Calculated properties

InGaSb2 (P3m1) by DFT (PBEsol) -> formation energy -0.07 eV atom⁻¹
InBi2SbSe6, 2D form by PBE+D4 -> hole effective mass (harmonic mean over directions) 0.840 m0
C15 ScAl2 (Fd-3m) by revPBE -> electronic density of states near the Fermi level (within about 0.2 eV) 0.614 states/eV per atom
Sn4S5Se3 (#156), +2% biaxial strain in the (0001) plane by DFT-LDA -> cell volume per atom 23.2 Å³ per atom
Mo2W5 (#139), -1.2% biaxial strain in the (001) plane by DFT (PBE) -> relative change in the (001) interplanar spacing 0.950 %
PdS (#131) by PET-OMat-S (machine-learned potential) -> compression modulus 95 GPa
HfSi (#65) by rSCAN -> electronic density of states near the Fermi level (within about 0.2 eV) 0.371 states/eV per atom
Na3As-type Rb3As (P63/mmc) by DFT (PBE) -> lowest zone-centre optic mode frequency (negative when imaginary) 35.09 cm⁻¹
GeSi9 (#160), -1.6% uniaxial strain along [0001] by DFT (PBEsol) -> strain energy 2.791 meV per atom, longitudinal stress in uniaxial tension (+) or compression (−) -2.768 GPa
NiGeAs (#216) by r2SCAN meta-GGA -> electronic density of states near the Fermi level (within about 0.2 eV) 0.541 states/eV per atom, ⟨v_F⟩ 6.520 10⁵ m/s
Bi8Te9 (R-3m), -2% biaxial strain in the (0001) plane by PET-OMAD-S+D3(BJ) (machine-learned potential) -> cell volume per atom 31.1 Å³ per atom [measured: unstrained Bi8Te9 (R-3m): volume = 34.02 Å³/atom (diffraction)]
Ga3Cr2Sr (#63) by DFT (PBE) -> formation energy -0.04 eV atom⁻¹